At the EAM (force field) level, Fe₂Co₃Ni in #156 (ε_biax = +3% in the (112̄0) plane) shows a V/N of 11.7 Å³ per atom.
At the PBEsol level, Hf₂Ta in #156 shows a V/N of 20.2 Å³ per atom.
At the PBEsol level, Zr₂Ni in #140 shows a V/N of 17.7 Å³ per atom. Measurements on it find a volume of 18.32 Å³/atom (diffraction).
At the PBE level, IrCo₂NiSi₈ in #160 shows a V/N of 13.6 Å³ per atom.
At the PET-OMat-S (machine-learned potential) level, 6H-SiC in P63mc (-1.5% uniaxial strain along [0001]) shows a V/N of 10.4 Å³ per atom. In experiments on unstrained SiC (6-layer polytype, P63mc), the volume is 10.36 Å³/atom (diffraction).
According to rev-vdW-DF2, ordered GeTe₀.₅Se₀.₅ in #26 has a V/N of 26.7 Å³ per atom.
At the PBE level, ordered Ta₀.₅Nb₀.₅P in #44 shows a V/N of 15.9 Å³ per atom.
At the WC level, cubic SrTiO3 in Pm-3m (-3% biaxial strain in the (001) plane) shows a V/N of 11.4 Å³ per atom. In the lab, unstrained SrTiO3 (Pm-3m) shows a volume of 11.85 Å³/atom (diffraction).
According to LDA, ordered CdS₀.₅Te₀.₅ in #156 has a V/N of 28.4 Å³ per atom.
According to MACE-MPA-0 (machine-learned potential), Ru₂PtCuAl₂ in #115 has a V/N of 16.8 Å³ per atom.
At the MACE-MPA-0 (machine-learned potential) level, ordered YSc₀.₅In₀.₅N₂ in #119 (ε_biax = +4.5% in the (001) plane) shows a V/N of 14.4 Å³ per atom.
According to PBE, MnP-type vanadium arsenide (ε_biax = +3% in the (010) plane) has a V/N of 15.8 Å³ per atom.
At the GFN1-xTB (tight binding) level, LiAg7 in Fm-3m shows a V/N of 18.4 Å³ per atom.
At the PBEsol level, HfWC2 in R-3m shows a V/N of 11.1 Å³ per atom.
According to PBE, Ba₃Ti₂SnO₉ in #65 (ε_biax = -2% in the (001) plane) has a V/N of 13.2 Å³ per atom.
At the PBEsol level, alpha-sodium aluminate in #166 (uniaxial strain ε = +0.5% along [11̄00]) shows a V/N of 9.5 Å³ per atom.